DFT results

We ran PBE on BN2Sc (P3m1, trigonal) and found that its lowest zone-center optical phonon frequency (negative if imaginary) is -108.2 cm⁻¹, its average ε∞ is 7.157, its long-wavelength refractive index n∞ averaged over polarisation directions is 2.675 and its birefringence (ne − no) is -0.052. When zinc-blende mercury telluride (+1.6% uniaxial strain along [001]) is calculated with PBEsol (remark: without LO-TO splitting), the ω_max(Γ) is 110 cm⁻¹. As measured, HgTe (zinc blende, F-43m) has a highest zone-centre phonon of 116 cm⁻¹ (film, 1.5 K, resonant Raman scattering). When Mn2SSe (P3m1, trigonal) is calculated with PBEsol (remark: not the ground state; doubtful), the DOS within ~0.2 eV of EF is 0.411 states/eV per atom and the spin polarization near the Fermi level is -39.13 %. When an atomically thin sheet of tin monoxide (+1.5% uniaxial strain in its plane, at right angles to a shortest lattice vector) is calculated with PET-OMat-S (machine-learned potential), the E_strained − E_unstrained is -0.026 meV/atom and the uniaxial stress (tension positive) is 0.014 N/m.